The $\mathrm{Sn_{Zr}}^{×}$ defect in ZrSnSe$_{4}$ (space group P$\bar{3}$m1, #164) (periodic cell with 24 atoms) was studied in DFT (PBE), where its calculated occupied-unoccupied gap equals 0.000 eV.
Within r2SCAN meta-GGA, the $\mathrm{Cr_{Ni}}^{×}$ defect in Ti$_{4}$CrFe$_{2}$Ni (space group R3m, #160) (32 atoms per supercell, pure elements as reference) (remark: doubtful: it includes the strain energy of another functional's geometry) is found to have a formation energy E$_{f}$ of 0.65 eV.
The $\mathrm{Pb_{Ga}}$ defect in InGaTe$_{2}$ (space group P$\bar{6}$m2, #187) (sublattice concentration 1/8) was studied in DFT-LDA (remark: doubtful: the moment doesn't fit the electron count, so bands are partly filled on this k-mesh), where its total spin magnetic moment of the cell equals 0.552 Bohr magnetons and its maximum site-projected spin moment equals 0.117 Bohr magnetons.
Within r2SCAN+D3(BJ), a 2D sheet of NbW$_{3}$S$_{4}$Se$_{4}$ (space group Cm, #8) (layer count 2) is found to have a mean density of states in a window of roughly ±0.2 eV centred on E$_{F}$ of 0.333 states/eV per atom.
WMoB$_{4}$ (space group R3m, #160) was studied in PET-MAD-S 1.6 (machine-learned potential), where its Hill shear modulus equals 189.5 GPa, its aggregate Young's modulus Y (VRH) equals 455.6 GPa, its elastic tensor component C$_{11}$ equals 486.5 GPa, its elastic tensor component C$_{12}$ equals 117.7 GPa, its elastic tensor component C$_{13}$ equals 140.4 GPa and its elastic tensor component C$_{33}$ equals 527.9 GPa.
HfZrTi$_{2}$Si$_{8}$ (space group Cm, #8) was studied in r2SCAN+rVV10, where its mean density of states in a window of roughly ±0.4 eV centred on E$_{F}$ equals 0.242 states/eV per atom.
The $\mathrm{V_{Al}}^{×}$ defect in GaAlN$_{2}$ (space group P3m1, #156) (36 atoms per supercell, pure elements as reference) was studied in DFT (PBE), where its formation energy E$_{f}$ equals 8.87 eV.
the IrNiSi$_{2}$ (100) surface (space group Pmn2$_{1}$, #31) (5.2 Å thin film) was studied in PET-OMat-S (machine-learned potential), where its γ$_{surf}$ equals 1.84 J/m².
Mg$_{2}$SnSiN$_{4}$ (space group Pc, #7) was studied in DFT (PBE) (remark: doubtful: it includes the strain energy of another functional's geometry), where its ΔE$_{f}$ equals -0.80 eV atom⁻¹.
Within r2SCAN+rVV10, a neutral Te vacancy (site 1 of 4) in In2TeSe (space group P1) (32-atom cell, from the pure elements) (remark: doubtful: it relaxed to a cell whose proportions differ from the given one's by over 8%) is found to have a formation energy E$_{f}$ of 1.99 eV.
The $\mathrm{Cd_{Ga}}$ defect in wurtzite gallium monophosphide (space group P6$_{3}$mc, #186) (5.56% Cd-doped) was studied in vdW-DF-cx, where its calculated widest band gap in the vicinity of the Fermi level equals 1.304 eV and its calculated occupied-unoccupied gap equals 0.000 eV. As measured, GaP (P63mc) has a band gap of 2.19 eV (nanostructure, film, 10 K, photoluminescence excitation).
Ni$_{2}$In$_{3}$ (space group P$\bar{3}$m1, #164) was studied in DFT (PBEsol), where its average volume per atom equals 17.3 A^3/atom. In experiments on Ni2In3 (P-3m1), the volume is 17.65 Å³/atom (diffraction).
Within WC, Sn$_{3}$GeO$_{8}$ (space group P2/m, #10) is found to have a calculated bandgap of 0.88 eV.
Within PET-MAD-S 1.6 (machine-learned potential), a sheet of ZrTiSe4 (space group P2/m) (1 layer) (remark: doubtful: it includes the strain energy of another functional's geometry) is found to have a ΔE$_{f}$ of -1.39 eV atom⁻¹.
The (001) surface of open-framework elemental silicon (Si24) (H-passivated thin film, t = 6.3 Å) was studied in DFT (PBEsol), where its ionization potential equals 4.49 eV.
Within r2SCAN meta-GGA, the $\mathrm{C_{B}}$ defect in AlB2-type molybdenum diboride (sublattice concentration 1/16) is found to have a mean density of states in a window of roughly ±0.4 eV centred on E$_{F}$ of 0.443 states/eV per atom.
Within DFT (PBE), LaGeSi (space group I$\bar{4}$m2, #119) (remark: without LO-TO splitting) is found to have a highest optical phonon frequency at Γ of 357 cm⁻¹.
Li2HCl (space group R-3m) was studied in DFT (PBEsol), where its elastic tensor component C$_{13}$ equals 11.37 GPa, its elastic tensor component C$_{33}$ equals 65.73 GPa and its elastic tensor component C$_{44}$ equals 22.75 GPa.
Within DFT-LDA, the (100) surface of Ge4S3Se5 (space group C2) (5.1 Å film) is found to have an ionization potential of 5.53 eV.
The $\mathrm{P_{O}}$ defect (site 3 of 3) in KLaTi$_{2}$O$_{6}$ (space group Amm2, #38) (sublattice concentration 1/18) was studied in DFT (PBE), where its a-axis lattice constant equals 8.754 angstrom, its unit-cell parameter b equals 5.551 angstrom, its cell parameter along the c axis equals 5.571 angstrom, its ⟨d$_{NN}$⟩ (dopant site, 2-fold coordination) equals 2.432 angstrom and its ΔV/V (per-atom volumes) equals 10.07 %.
the Au$_{4}$Ag (001) surface (space group Immm, #71) (22.1 Å thin film) was studied in r2SCAN+D3(BJ), where its mean density of states in a window of roughly ±0.2 eV centred on E$_{F}$ equals 0.255 states/eV per atom.
The $\mathrm{V_{Zn}}^{×}$ defect in Mg$_{2}$ZnO$_{3}$ (space group P$\bar{3}$m1, #164) (biaxially strained by +3% in the (0001) plane ({111} in cubic notation), cell of 24 atoms) was studied in DFT (PBEsol), where its mean outward displacement of first-shell atoms from the defect site equals 0.109 angstrom and its max. displacement of host atoms equals 0.113 angstrom.
Within PBE+D3, the (11-20) surface of InGaPSb (space group R3m) (8.5 Å film) is found to have a γ$_{surf}$ of 0.63 J/m².
Within HSE06@PBE, the (110) surface of zinc-blende ZnS (space group F-43m) (7.7 Å film) is found to have a calculated min. direct gap of 3.528 eV. As measured, bulk ZnS (sphalerite, F-43m) has a band gap of 3.54 eV (298 K).